Q: What does EAM (force field) give for Cu<sub>3</sub>Pt [Cmmm] (remark: doubtful: it relaxed to a cell whose proportions differ from the given one's by over 8%; without LO-TO splitting)?
A: The top optical phonon is 278 cm⁻¹.

Task: estimate the r²SCAN result for Cu<sub>2</sub>Si [P-62m].
Answer: density 7.133 g/cm³, mean distance to the nearest neighbour 2.468 Å, lattice constant a 6.890 Å, lattice constant c 2.636 Å and mean distance from the Cu site to its first shell of neighbours 2.560 Å

Task: estimate the HISS result for Au<sub>4</sub>Ca<sub>2</sub>Ba<sub>2</sub>As<sub>3</sub>P [Cm] (at 2 GPa).
Answer: computed band gap 0.0 eV

Task: estimate the PET-MAD-S 1.6+D3(BJ) (machine-learned potential) result for GaKGe [P6<sub>3</sub>/mmc].
Answer: shear modulus (Hill average) 26.53 GPa, Young's modulus (Hill average) 62.97 GPa, elastic constant C11 110.6 GPa, elastic constant C12 26.38 GPa, elastic constant C13 6.68 GPa and elastic constant C33 41.63 GPa

Task: estimate the r²SCAN result for TiMo<sub>2</sub>Si<sub>3</sub> [Amm2] (+0.75% strain applied along the [010] axis).
Answer: lattice constant a 4.548 Å, lattice constant b 4.605 Å, lattice constant c 8.167 Å, density 6.291 g/cm³, mean distance to the nearest neighbour 2.623 Å and shortest distance from Mo to its first shell of neighbours 2.603 Å

Task: estimate the optPBE-vdW result for Ir<sub>2</sub>TiCaGe [I-4m2].
Answer: density of states within about 0.2 eV of the Fermi level 0.705 states/eV per atom

Q: What does SevenNet-l3i5 (machine-learned potential) give for CoSi (cobalt monosilicide) [Pnma] (remark: without LO-TO splitting)?
A: The top optical phonon is 418 cm⁻¹.
When CoSi (B20 cubic, P213) is measured, the highest zone-centre phonon is 423.4 cm⁻¹ (single crystal, 40 K, inelastic neutron scattering).

Q: What does PBEsol give for Sn2PbSi [P3m1] (on the lattice of Sn2GeSi)?
A: The density of states within about 0.2 eV of the Fermi level is 0.172 states/eV per atom.

Task: estimate the r²SCAN result for Ca<sub>4</sub>N<sub>2</sub>ClI [R-3m] ((11-20) plane strained biaxially by -1.2%) (remark: without LO-TO splitting).
Answer: top optical phonon 499 cm⁻¹

Task: estimate the PET-MAD-S 1.6 (machine-learned potential) result for Mo<sub>2</sub>CaO<sub>5</sub> [P2<sub>1</sub>/m] ((100) plane strained biaxially by +1.5%) (remark: without LO-TO splitting).
Answer: top optical phonon 806 cm⁻¹

Q: What does PBEsol give for Al<sub>4</sub>PAs<sub>2</sub>Sb [R3m]?
A: The hole mass (harmonic mean over directions) is 0.264 m_e, the shear modulus (Hill average) is 37.28 GPa, the Young's modulus (Hill average) is 94.75 GPa, the elastic constant C11 is 125.1 GPa and the elastic constant C12 is 43.25 GPa.

Task: estimate the SCAN result for AlBN<sub>2</sub> [R3m].
Answer: volume 8 Å³ per atom

Task: estimate the rVV10 result for SnVHfS<sub>6</sub> [R3].
Answer: volume 22 Å³ per atom

Q: What does evGW0@r2SCAN give for Ca3Nb2O8 [R-3m]?
A: The computed band gap is 6.0 eV.

Q: What does LDA give for GaLi<sub>3</sub> [Fm-3m] ((110) plane strained biaxially by -1.2%)?
A: The volume is 15 Å³ per atom.

Task: estimate the PET-OMat-S (machine-learned potential) result for Pd<sub>3</sub>Hf [Pm-3m].
Answer: lowest optical phonon at the zone centre (negative if imaginary) 109.4 cm⁻¹

Task: estimate the r2SCAN+rVV10 result for SnSe<sub>2</sub> (stannic selenide) [R-3m].
Answer: volume 27 Å³ per atom
Experiment gives SnSe2 (P-3m1) a volume of 25.74 Å³/atom (diffraction).

Q: What does r2SCAN+rVV10 give for BaIn<sub>2</sub>Cl<sub>2</sub>Br<sub>2</sub> [C2/m]?
A: The computed band gap is 2.4 eV.

Q: What does PBEsol give for RuPt [Pm-3m]?
A: The density of states within about 0.2 eV of the Fermi level is 1.421 states/eV per atom and the mean Fermi velocity is 3.997 10⁵ m/s.

Task: estimate the r²SCAN result for PtIrScMg [F-43m].
Answer: electron-phonon coupling constant λ 0.083 and electrons' mean free path at 300 K 37.41 nm

Task: estimate the PET-OMat-S (machine-learned potential) result for NiFeCo<sub>2</sub>Zr<sub>8</sub> [P422].
Answer: shear modulus (Hill average) 17.37 GPa, Young's modulus (Hill average) 49.56 GPa, elastic constant C11 140.4 GPa, elastic constant C12 127.8 GPa, elastic constant C13 88.06 GPa and elastic constant C33 134.5 GPa

Q: What does HSE06 give for antiperovskite InTi<sub>3</sub>N (+1.5% strain applied along the [001] axis)?
A: The computed band gap is 0.0 eV.

Q: What does r²SCAN give for AlCoIrTi [F-43m] (remark: without LO-TO splitting)?
A: The top optical phonon is 329 cm⁻¹.

Task: estimate the RPA@r2SCAN result for GaHf<sub>2</sub> [I4/mmm].
Answer: energy of formation -0.3 eV per atom